DFT results

CaGeO3 wollastonite (P-1), +0.8% biaxial strain in the (001) plane
functional: mBJ
calculated minimum direct band gap: 5.990 eV

MgTe (P42/mnm)
functional: HSE06
calculated minimum direct band gap: 3.279 eV
median optical transition energy: 6.048 eV
expt.: MgTe (F-43m): band gap = 3.5 eV (quoted in the Experimental column of Table 1)

ordered Ba0.5Ca0.5TiO3 (Cm)
functional: HSEsol
calculated minimum direct band gap: 3.785 eV

C6H6N2O2Te (P-1), at 0.5 GPa
functional: HSE06+D3(BJ)
calculated minimum direct band gap: 3.045 eV
hole effective mass (harmonic mean over directions): 1.971 m_0

C16H14IN3S2 (P1), at 4.5 GPa
functional: r2SCAN+D3(BJ)-ATM
calculated minimum direct band gap: 2.724 eV

high-pressure clinoenstatite (MgSiO3) (C2/c), +5.4% shear strain between [001] and [010]
functional: HSE06
calculated minimum direct band gap: 6.776 eV
elastic strain energy: 8.854 meV/atom
shearing stress: 5.177 GPa
expt.: unstrained MgSiO3 (enstatite, Pbca): band gap = 8.8 eV (300 K, normal-incidence specular reflectance)

elpasolite Cs2NaYBr6 (Fm-3m), +0.8% biaxial strain in the (001) plane
functional: PBE0@PBE
calculated minimum direct band gap: 6.455 eV

bismuth sulfide BiS2 (C2/m), at 1 GPa
functional: HSE06
calculated minimum direct band gap: 1.945 eV

InSbS3Se (P1)
functional: LDA
calculated minimum direct band gap: 1.641 eV

ordered Sn0.5Ge0.25Si0.25O2 (I-4)
functional: optB88-vdW
calculated minimum direct band gap: 1.579 eV

ordered Ba1.5Ca0.5GeO4 (P-3m1)
functional: r2SCAN0
calculated minimum direct band gap: 7.203 eV

Mo2SSe3 (P3m1), +3% biaxial strain in the (0001) plane, other dimensions held
functional: HSE06@PBE
calculated minimum direct band gap: 1.238 eV

LuSbO4 (I41/a)
functional: DSH+SOC
calculated minimum direct band gap: 5.646 eV

Ca3MgZn2N2As2 (Pm)
functional: HSE06
calculated minimum direct band gap: 1.224 eV
median optical transition energy: 4.478 eV

AsOF (Cc), (100) biaxial strain, ε_∥ = +3%, ε_⊥ = 0
functional: r2SCAN
calculated minimum direct band gap: 4.768 eV

ZrTeSe4 (C2/m), -3% biaxial strain in the (100) plane
functional: HSE06+D3
calculated minimum direct band gap: 0.980 eV
hole effective mass (harmonic mean over directions): 0.224 m_0
elastic strain energy: 19.37 meV/atom
avg. in-plane stress (+ = tension): -4.033 GPa

SrPbZn2O2S2 (P3m1), +1.2% uniaxial strain parallel to [11-20]
functional: r2SCAN+rVV10
calculated minimum direct band gap: 2.701 eV

NaIn3As2S2 (P-4m2)
functional: HSE06
calculated minimum direct band gap: 1.222 eV

ordered CdS0.25Se0.5Te0.25 (Amm2)
functional: GW (G0W0@r2SCAN)
calculated minimum direct band gap: 1.098 eV

LiIn2AsS2 (I-4m2)
functional: HSE06
calculated minimum direct band gap: 1.574 eV
hole effective mass (harmonic mean over directions): 0.357 m_0

ordered GaTe0.25Se0.75 (P63mc)
functional: optB88-vdW
calculated minimum direct band gap: 0.378 eV

2H delafossite CuAlO2
functional: r2SCAN
calculated minimum direct band gap: 2.866 eV

Kr (Fm-3m)
functional: N12-SX
calculated minimum direct band gap: 8.523 eV
expt.: Kr (solid, Fm-3m): band gap = 11.7 eV (from Wannier series limit, n=2 and 3 lines, optical exciton series)

titanium chloride TiCl2 (Fmm2), biaxial ε_∥ = +1%, (010) plane
functional: HSE06+D3
calculated minimum direct band gap: 1.529 eV
elastic strain energy: 1.548 meV/atom
avg. in-plane stress (+ = tension): 1.779 GPa

NaCaPbNbO6 (F-43m)
functional: rev-vdW-DF2
calculated minimum direct band gap: 2.184 eV

C6H4ClNO2 (P1), at 2 GPa
functional: r2SCAN+D3(BJ)
calculated minimum direct band gap: 3.536 eV

CaCdPH (P63mc), +1% biaxial strain in the (0001) plane
functional: r2SCAN
calculated minimum direct band gap: 1.770 eV

AlGeTaO6 (P42nm), +1% uniaxial strain parallel to [001]
functional: GLLB-SC
calculated minimum direct band gap: 4.414 eV

HgSbSe2I (C2/m)
functional: PBEsol
calculated minimum direct band gap: 1.013 eV

alpha-TeO2, biaxial ε_∥ = +3%, (001) plane
functional: SCAN+rVV10
calculated minimum direct band gap: 3.221 eV
expt.: unstrained TeO2 (alpha-TeO2 (paratellurite), P41212): smallest direct gap = 3.79 eV (powder, diffuse reflectance spectroscopy)

copper gallium chloride CuGaCl4 (P-1)
functional: HSEsol
calculated minimum direct band gap: 3.499 eV

Sr5Bi2OTe (P4/mmm)
functional: DSH
calculated minimum direct band gap: 1.429 eV